PBE predicts that the alpha-quartz-type beryllium fluoride(0001) surface (8.8 Å film) has a valence band maximum below the vacuum level of 9.6 eV. LDA gives a (010)-oriented surface of herzenbergite (tin monosulfide) (8.0 Å film) a valence band maximum below the vacuum level of 5.2 eV. As measured, SnS (Pnma) has an ionisation energy of 4.71 eV (single crystal, 300 K, XPS). PBEsol predicts that the (110) surface of MgO [Fm-3m] (16.5 Å film) has a valence band maximum below the vacuum level of 4.7 eV. Measurements on MgO (Fm-3m) find an ionisation energy of 6.7 eV (MIES). PW91 predicts that a 2D sheet of Mg3BrCl5 has a valence band maximum below the vacuum level of 8.0 eV. MS2 gives a 2D sheet of SnPtS4 [C2/m] (1 layer) a valence band maximum below the vacuum level of 6.4 eV. vdW-DF-cx gives the Ga2NP(11-20) surface [R3m] (5.3 Å film) a valence band maximum below the vacuum level of 5.1 eV. PBEsol gives the ordered Hg0.5Zn0.5Se0.5Te0.5(11-20) surface [R3m] (6.5 Å film) a valence band maximum below the vacuum level of 5.3 eV. PBEsol gives the B2NP(11-20) surface [P3m1] (8.6 Å film) a valence band maximum below the vacuum level of 4.7 eV. HSE06@PBE gives the (010) surface of InGaN2 [Pmc21] (5.9 Å film) a valence band maximum below the vacuum level of 6.0 eV. PBEsol+D3(BJ) predicts that a 2D sheet of ordered GaSe0.5S0.5 [R3m] (1 layer) (remark: doubtful) has a valence band maximum below the vacuum level of 6.0 eV. PBEsol gives the ordered Ge0.2Si0.8(001) surface [C2/m] (8.3 Å film, hydrogen-capped) a valence band maximum below the vacuum level of 5.0 eV. optB88-vdW gives a 2D sheet of α-tin monoxide [P4/nmm] (1 layer) a valence band maximum below the vacuum level of 5.2 eV. As measured, SnO (P4/nmm) has an ionisation energy of 4.65 eV (film, p-type, measured in air, photoelectron spectroscopy in air). r2SCAN gives the ordered PbTe0.5S0.5(11-20) surface [R-3m] (8.9 Å film) a valence band maximum below the vacuum level of 5.0 eV. SCAN predicts that the KTlCl2(10-10) surface [P-3m1] (15.0 Å film) has a valence band maximum below the vacuum level of 6.4 eV. PBE0@PBE predicts that the ordered Si0.5Ge0.5(0001) surface [R-3m] (6.5 Å film, hydrogen-capped) has a valence band maximum below the vacuum level of 5.5 eV. PBEsol predicts that a (100)-oriented surface of LiCoPO4 (lithium cobalt phosphate) [I-4] (9.5 Å film) has a valence band maximum below the vacuum level of 5.7 eV. HSE06@PBE predicts that a (010) thin film of BaSnS2 (about 12 Å thick, with Ca for the outermost Ba) has a valence band maximum below the vacuum level of 4.7 eV. PBE+D3(BJ) predicts that a (110) thin film of GaBi (gallium bismuthide) (about 11 Å thick, with Sb for the outermost Bi) has a valence band maximum below the vacuum level of 4.2 eV. r2SCAN+D4 gives the CdBe4S3Se2(11-20) surface [R3m] (5.4 Å film) a valence band maximum below the vacuum level of 6.4 eV. HSE03 gives a 2D sheet of I-copper tungsten sulfide [I-42m] (1 layer) a valence band maximum below the vacuum level of 6.3 eV. LDA predicts that the Si3CGe2(11-20) surface [P3m1] (3.6 Å film) has a valence band maximum below the vacuum level of 5.1 eV. PBE0@PBE gives the Rb4HCl3(110) surface [P4/mmm] (12.9 Å film) a valence band maximum below the vacuum level of 5.0 eV. rVV10 gives a 2D sheet of MoSTe [Cm] (2 layers) (remark: doubtful) a valence band maximum below the vacuum level of 5.5 eV. HSE06@PBE predicts that a (110)-oriented surface of SnS2 (tin disulfide) [I-42d] (8.7 Å film) has a valence band maximum below the vacuum level of 7.4 eV. Experiment gives SnS2 (P-3m1) an ionisation energy of 6.44 eV (single crystal, 300 K, slight surface contamination, possible band bending, XPS). LDA gives the ordered In0.4Ga0.4Al0.2As(010) surface [Cm] (4.1 Å film) a valence band maximum below the vacuum level of 5.4 eV. vdW-DF-cx gives a 2D sheet of ordered GeS0.5Se0.5 [Pmc2_1] (2 layers) (remark: doubtful) a valence band maximum below the vacuum level of 4.7 eV. When GeS0.5Se0.5 (alloy, Pnma) is measured, the ionisation energy is 5.6 eV (XPS). HSE06 predicts that the CuTaS3(001) surface [Pnma] (11.7 Å film) has a valence band maximum below the vacuum level of 6.2 eV. PBE+D3(BJ) gives a 2D sheet of BiSbTe2Se [R3m] (2 layers) (remark: doubtful) a valence band maximum below the vacuum level of 5.5 eV. LDA predicts that a sheet of InBr3 [C2/m] (2 layers) has a valence band maximum below the vacuum level of 7.0 eV. HSE06@PBE predicts that a (001)-oriented surface of low cristobalite (silica) (8.9 Å film) has a valence band maximum below the vacuum level of 9.6 eV. Experimentally, SiO2 (amorphous) has an ionisation energy of 9.4 eV. PBEsol predicts that the GeSi2N4(010) surface [P2_1/m] (6.0 Å film) has a valence band maximum below the vacuum level of 6.2 eV. r2SCAN predicts that a (100) thin film of ZrO2 (zirconia) (about 10 Å thick, with S for the outermost O) has a valence band maximum below the vacuum level of 6.9 eV.